Simulation summary

crystal  space group  expt.  theory  rigidity modulus [GPa]  Young's modulus (Y) [GPa]
rhombohedral MoLa$_{6}$O$_{12}$  R$\bar{3}$, #148  -  r2SCAN  54  141
cubic Mo$_{3}$ZrN$_{4}$  Pm$\bar{3}$m, #221  -  PBEsol  83  229
trirutile Ta$_{2}$CoO$_{6}$  -  -  r²SCAN+U  91  238
orthorhombic Ni$_{5}$Sc$_{12}$Sb  Immm, #71  -  r2SCAN  34  88
rhombohedral Ti$_{5}$CN$_{4}$  R$\bar{3}$m, #166  Ti5CN4 (alloy, Fm-3m): Young's modulus 451 GPa (298 K, sound velocity)  r2SCAN  205.1  498
tetragonal InHg$_{2}$Pd$_{5}$  I4/mmm, #139  -  r2SCAN  41  113
orthorhombic PdGe  -  -  r2SCAN  53  141
tetragonal CuKO  I4/mmm, #139  -  r²SCAN+U+rVV10  16  41
hexagonal InAuDy  P$\bar{6}$2m, #189  -  PBEsol  41  109
tetragonal SnGeO$_{4}$  I4$_{1}$md, #109  -  r2SCAN  107  277
CaPt3O6  Cmmm  -  r2SCAN  73  195
gamma-Ti$_{3}$O$_{5}$  C2/c, #15  -  r²SCAN+U  87  227
orthorhombic VTi$_{2}$O$_{4}$  Cmmm, #65  -  r²SCAN+U  94  238
monoclinic V$_{2}$O$_{11}$Se$_{2}$  C2/c, #15  -  r²SCAN+rVV10  32  78
tetragonal GaInCu$_{2}$S$_{4}$  I$\bar{4}$2m, #121  -  r2SCAN  32  86
monoclinic Ga$_{2}$RhSi$_{2}$  C2/m, #12  -  r2SCAN  41  111